DFT results

Calculations on rutile NiF2 (space group No. 136) with vdW-DF-cx yield a spin moment of Ni of 1.58 μB. In experiments on NiF2 (P42/mnm), the ordered moment is 2 μB (tetragonal, for Ni, 23 K).
With B3LYP, we obtain for SrBi2O6 (space group No. 162) a theoretical least direct gap of 3.05 eV.
With optB88-vdW, we obtain for olivine LiNiPO4 a spin moment of Ni of 1.55 μB. Experiment gives it an ordered moment of 2.2 μB (olivine, for Ni).
With revPBE, we obtain for Tl3CuNb2Se12 (space group No. 14) (remark: it relaxed far from the starting structure) a lattice constant a of 10.716 Å, a lattice constant b of 17.346 Å, a lattice constant c of 18.836 Å and a cell angle β of 123.15 degrees.
Calculations on K4Nb2S11 (space group No. 29) (using the r2SCAN-rVV10 relaxed structure) with G0W0 and the Bethe-Salpeter equation, for the lowest exciton, which may be dark or indirect yield a theoretical optical gap of 2.08 eV.
With r2SCAN+rVV10, we obtain for Rb4Ge(P2Se6)2 (space group No. 29) a formation energy of -0.66 eV per atom.
Calculations on lacunar spinel GaV4Se8 (space group No. 216) with BEEF-vdW yield a volume of 21.1 Å³ per atom. Measurements on GaV4Se8 (F-43m) find a volume of 20.02 Å³/atom (diffraction).
Calculations on zinc-blende MnS with revTPSS yield a lattice constant a of 5.486 Å. As measured, it has a = 5.6 Å (β, cF8).
With rev-vdW-DF2, we obtain for beta-LiAl a formation energy of -0.20 eV per atom. In the lab, it shows a formation enthalpy of -48.6 kJ/mol (experimental value quoted from Barin's thermochemical tables).
With PBE0, we obtain for B2 CsBr a volume of 41.2 Å³ per atom.
Calculations on HoMnO3 (space group P63cm) with vdW-DF-cx yield a lattice constant a of 6.045 Å and a lattice constant c of 11.429 Å. Measurements on it find a = 6.134, c = 11.406 Å (hexagonal, polycrystal, 298 K, X-ray diffraction).
With AM05, we obtain for CeS (space group No. 225) a spin moment of Ce of 0.00 μB. When it is measured, the ordered moment is 0.57 μB (for Ce, at a low temperature).
Calculations on ZnSnSb2 (space group No. 122) with HSE06 yield a volume of 31.7 Å³ per atom.
With HSE06, corrected for spin-orbit coupling, we obtain for CsYHgSe3 (space group No. 63) a formation energy of -1.43 eV per atom.
Calculations on hexagonal VB2 with revPBE yield an elastic constant C33 of 469 GPa, an elastic constant C44 of 216 GPa and an elastic constant C66 of 274 GPa.
Calculations on Cs2SnI6 (space group No. 225) with PBE0 yield a formation energy of -1.04 eV per atom.